SCAN+rVV10 run on Hf3Zr3FeSe2 in #189, 1/1 superlattice finished: mean atomic volume = 19 Å3/atom
r²SCAN run on CrFePt2 in Pmm2 (remark: not the ground state) finished: mean atomic volume = 15 Å3/atom
rVV10 run on 1T-hafnium ditelluride finished: mean atomic volume = 31 Å3/atom
GGA-PBEsol run on AlB2-type LuB2 in P6/mmm finished: mean atomic volume = 11 Å3/atom [experimental value: volume = 11.26 Å³/atom (diffraction)]
PET-OMAD-S (machine-learned potential) run on Li2Au2SeS in C2/m, 2 + 2 superlattice finished: mean atomic volume = 23 Å3/atom
r²SCAN run on TaV2 Laves phase in #227 finished: mean atomic volume = 15 Å3/atom [experimental value: volume = 15.29 Å³/atom (diffraction)]
MACE-MPA-0 (machine-learned potential) run on AuCu2 in #63 finished: mean atomic volume = 14 Å3/atom
r²SCAN run on Sr2Mg4CuAu in #38, 1/1 superlattice finished: mean atomic volume = 26 Å3/atom
r²SCAN run on TiNbAl2 in #123, 2/2 superlattice finished: mean atomic volume = 16 Å3/atom
r²SCAN run on fluorite-type tin dioxide finished: mean atomic volume = 11 Å3/atom [experimental value: SnO2 (P42/mnm): volume = 11.97 Å³/atom (diffraction)]
HSE run on MnGaB in #12 finished: mean atomic volume = 10 Å3/atom
rVV10 run on niobium diselenide in #166 finished: mean atomic volume = 23 Å3/atom [experimental value: NbSe2 (P-6m2): volume = 21.56 Å³/atom (diffraction)]